DFT results

At the r²SCAN level, GaAsO4 in I41/amd shows a lattice constant a of 6.312 Å, a unit-cell parameter c of 6.232 Å, a calculated density of 5.580 g/cm^3, a mean NN distance of 1.733 Å and an average distance d_avg from Ga to the 4 nearest atoms of 1.960 Å. Experimentally, GaAsO4 (hexagonal, P3121) has a density of 4.2 g/cm³.
According to r²SCAN, GaLi3 in No. 225 has a lattice constant a of 6.339 Å, a calculated density of 2.361 g/cm^3, a mean NN distance of 2.745 Å, a shortest bond length from Ga to its first coordination sphere of 2.745 Å and a distance from gallium to the furthest atom in its first coordination sphere of 2.745 Å.
According to HSE06, magnesium boron nitride in No. 194 (biaxially strained by -0.5% in the (11-20) plane) has a lattice constant a of 3.521 Å, a unit-cell parameter c of 15.95 Å, a calculated density of 2.428 g/cm^3, a mean NN distance of 1.732 Å, a shortest bond length from Mg to its first coordination sphere of 2.027 Å and a distance from magnesium to the furthest atom in its first coordination sphere of 2.133 Å. Experimentally, Mg3BN3 (hexagonal, Mg3BN3(I), low-pressure phase, P63/mmc) has a density of 2.4 g/cm³ (calculated from lattice parameters). Experimentally, unstrained Mg3BN3 (P63/mmc) has a = 3.545, c = 16.035 Å (diffraction).
According to r²SCAN, BaY2O4 in Fd-3m has a lattice constant a of 9.956 Å, a calculated density of 5.103 g/cm^3, a mean NN distance of 2.332 Å, a shortest bond length from O to its first coordination sphere of 2.303 Å and a distance from oxygen to the furthest atom in its first coordination sphere of 2.510 Å.
At the r²SCAN level, L12 Pd3Sn in Pm-3m shows a lattice constant a of 4.001 Å, a calculated density of 11.36 g/cm^3, a mean NN distance of 2.829 Å, a shortest bond length from Pd to its first coordination sphere of 2.829 Å and a distance from palladium to the furthest atom in its first coordination sphere of 2.829 Å. Measurements on Pd3Sn (Pm-3m) find a = 3.97 Å (cubic (fcc)).
At the r²SCAN level, CaCu2In in Pmma shows a lattice constant a of 5.151 Å, a lattice parameter b of 4.101 Å, a unit-cell parameter c of 7.226 Å, a calculated density of 6.135 g/cm^3, a mean NN distance of 2.657 Å and an average distance d_avg from Ca to the 13 nearest atoms of 3.197 Å.
According to r²SCAN, NiPt7 in No. 225 has a lattice constant a of 7.805 Å, a calculated density of 19.90 g/cm^3, a mean NN distance of 2.759 Å, a shortest bond length from Ni to its first coordination sphere of 2.759 Å and a distance from nickel to the furthest atom in its first coordination sphere of 2.759 Å.
At the r²SCAN level, MoZr2HfN4 in No. 156 shows a lattice constant a of 3.090 Å, a unit-cell parameter c of 11.03 Å, a calculated density of 9.342 g/cm^3 and a mean NN distance of 2.225 Å.
According to HSE06, Hg2Mg3Se5 in No. 119 has a lattice constant a of 4.286 Å, a unit-cell parameter c of 30.03 Å, a calculated density of 5.231 g/cm^3 and a mean NN distance of 2.607 Å.
At the r2SCAN+rVV10 level, VMoTe4 in No. 187 shows a lattice constant a of 3.572 Å, a unit-cell parameter c of 14.06 Å, a calculated density of 7.026 g/cm^3 and a mean NN distance of 2.713 Å.
According to r²SCAN, AlGaSc3N5 in No. 160 (-3% [0001] uniaxial strain) has a lattice constant a of 3.338 Å, a unit-cell parameter c of 39.86 Å, a calculated density of 3.906 g/cm^3, a mean NN distance of 1.988 Å, a shortest bond length from N to its first coordination sphere of 1.860 Å and a distance from nitrogen to the furthest atom in its first coordination sphere of 2.085 Å.
According to r²SCAN, AlB2N3 in No. 44 (biaxially strained by +2% in the (010) plane) has a lattice constant a of 2.779 Å, a lattice parameter b of 8.114 Å, a unit-cell parameter c of 3.993 Å, a calculated density of 3.343 g/cm^3, a mean NN distance of 1.619 Å and a shortest bond length from N to its first coordination sphere of 1.567 Å.
According to PBEsol, Si5C3 in No. 38 (pressure: 16 GPa) has a lattice constant a of 2.695 Å, a lattice parameter b of 6.342 Å, a unit-cell parameter c of 10.38 Å, a calculated density of 3.304 g/cm^3, a mean NN distance of 1.789 Å and a shortest bond length from Si to its first coordination sphere of 1.818 Å.
At the r2SCAN+D3(BJ) level, ReMoTiS6 in No. 8 (pressure: 1.5 GPa) shows a lattice constant a of 15.03 Å, a lattice parameter b of 3.175 Å, a unit-cell parameter c of 6.966 Å, a calculated density of 5.552 g/cm^3, a mean NN distance of 2.380 Å and a shortest bond length from Ti to its first coordination sphere of 2.379 Å.
At the r²SCAN level, ZnNiSc2 in No. 65 shows a lattice constant a of 4.542 Å, a lattice parameter b of 4.543 Å, a unit-cell parameter c of 6.596 Å, a calculated density of 5.221 g/cm^3, a mean NN distance of 2.774 Å and an average distance d_avg from Ni to the 8 nearest atoms of 2.739 Å.
According to r²SCAN, VMn3Ga2C2 in P3m1 has a lattice constant a of 2.908 Å, a unit-cell parameter c of 12.58 Å, a calculated density of 6.837 g/cm^3 and a mean NN distance of 2.161 Å.
According to r²SCAN, orthorhombic IrV has a lattice constant a of 5.744 Å, a lattice parameter b of 6.728 Å, a unit-cell parameter c of 2.810 Å, a calculated density of 14.87 g/cm^3 and a mean NN distance of 2.484 Å. In experiments on it, a = 5.791, b = 6.756, c = 2.796 Å (diffraction, on the paper's own axes).
At the r²SCAN level, B2AsSb in No. 160 (biaxially strained by +2.4% in the (0001) plane) shows a lattice constant a of 3.644 Å, a unit-cell parameter c of 17.36 Å, a calculated density of 5.448 g/cm^3, a mean NN distance of 2.144 Å, a shortest bond length from As to its first coordination sphere of 2.065 Å and a distance from arsenic to the furthest atom in its first coordination sphere of 2.203 Å.
According to r²SCAN, Hg3BeTe4 in No. 215 has a lattice constant a of 6.335 Å, a calculated density of 7.321 g/cm^3, a mean NN distance of 2.620 Å and a mean nearest-neighbour (NN) separation for tellurium of 2.490 Å.
According to r²SCAN, Al3P2Sb in No. 156 (-1.6% [11-20] uniaxial strain) has a lattice constant a of 4.027 Å, a unit-cell parameter c of 9.950 Å, a calculated density of 3.178 g/cm^3, a mean NN distance of 2.410 Å, a shortest bond length from Sb to its first coordination sphere of 2.561 Å and a distance from antimony to the furthest atom in its first coordination sphere of 2.653 Å.
At the HSE06 level, PdKCsCl4 in No. 47 shows a lattice constant a of 4.390 Å, a lattice parameter b of 7.110 Å, a unit-cell parameter c of 7.748 Å, a calculated density of 2.885 g/cm^3, a mean NN distance of 2.634 Å and a mean nearest-neighbour (NN) separation for chlorine of 2.312 Å.
At the r²SCAN level, TiS in P63/mmc (-3.6% uniaxial strain along [1-100]) shows a lattice constant a of 3.191 Å, a unit-cell parameter c of 6.459 Å, a calculated density of 4.550 g/cm^3, a mean NN distance of 2.452 Å, a shortest bond length from S to its first coordination sphere of 2.452 Å and a distance from sulfur to the furthest atom in its first coordination sphere of 2.476 Å. Experiment gives unstrained TiS (P63/mmc) a = 3.299, c = 6.38 Å (diffraction). Experiment gives unstrained TiS (hexagonal, P63/mmc) a density of 4.46 g/cm³ (theoretical density).
At the r²SCAN level, MgAs2O4 in No. 12 (remark: doubtful: two programs disagree under PBEsol) shows a lattice constant a of 10.67 Å and a unit-cell parameter c of 7.150 Å.
According to r²SCAN, CuIrMg4 in No. 97 (pressure: 5 GPa) has a lattice constant a of 6.205 Å, a unit-cell parameter c of 5.274 Å, a calculated density of 5.773 g/cm^3, a mean NN distance of 2.643 Å, a shortest bond length from Mg to its first coordination sphere of 2.647 Å and a distance from magnesium to the furthest atom in its first coordination sphere of 3.403 Å.
At the r²SCAN level, cooperite (platinum(II) sulfide) (pressure: 9 GPa) shows a lattice constant a of 3.395 Å, a unit-cell parameter c of 6.109 Å, a calculated density of 10.71 g/cm^3, a mean NN distance of 2.284 Å, a shortest bond length from Pt to its first coordination sphere of 2.284 Å and a distance from platinum to the furthest atom in its first coordination sphere of 2.284 Å. As measured, PtS (P42/mmc) at ambient pressure has a density of 10.04 g/cm³ (300 K). As measured, PtS (cooperite, P42/mmc) at ambient pressure has a = 3.47, c = 6.12 Å.
At the PBEsol level, ScCoZn in Imma shows a lattice constant a of 4.985 Å, a lattice parameter b of 5.113 Å, a unit-cell parameter c of 6.720 Å, a calculated density of 6.564 g/cm^3 and a mean NN distance of 2.551 Å.
According to r²SCAN, GaAl2As3 in Immm has a lattice constant a of 3.750 Å, a lattice parameter b of 5.255 Å, a unit-cell parameter c of 11.27 Å, a calculated density of 5.211 g/cm^3 and a mean NN distance of 2.623 Å.
According to r²SCAN, TiHfGe2 in No. 166 has a lattice constant a of 3.761 Å, a unit-cell parameter c of 18.19 Å, a calculated density of 8.305 g/cm^3 and a mean NN distance of 2.625 Å.
At the r²SCAN level, Hg3ZnSe4 in R3m shows a lattice constant a of 4.270 Å, a unit-cell parameter c of 42.21 Å, a calculated density of 7.349 g/cm^3, a mean NN distance of 2.588 Å, a shortest bond length from Hg to its first coordination sphere of 2.647 Å and a distance from mercury to the furthest atom in its first coordination sphere of 2.663 Å.
At the r²SCAN level, Si3GeSn2 in I-4m2 (+2% biaxial strain in the (001) plane) shows a lattice constant a of 4.225 Å, a unit-cell parameter c of 17.32 Å, a calculated density of 4.236 g/cm^3, a mean NN distance of 2.541 Å, a shortest bond length from Sn to its first coordination sphere of 2.595 Å and a distance from tin to the furthest atom in its first coordination sphere of 2.598 Å.
According to r²SCAN, wurtzite aluminum phosphide in No. 186 (biaxially strained by -0.8% in the (0001) plane) has a lattice constant a of 3.831 Å, a unit-cell parameter c of 6.370 Å, a calculated density of 2.377 g/cm^3, a mean NN distance of 2.356 Å, a shortest bond length from P to its first coordination sphere of 2.356 Å and a distance from phosphorus to the furthest atom in its first coordination sphere of 2.375 Å. In experiments on unstrained AlP (cubic, F-43m), the density is 2.4 g/cm³ (300 K).
At the PBEsol level, In2Al3Sb5 in R3m shows a lattice constant a of 4.454 Å, a unit-cell parameter c of 54.57 Å, a calculated density of 4.886 g/cm^3 and a mean NN distance of 2.692 Å.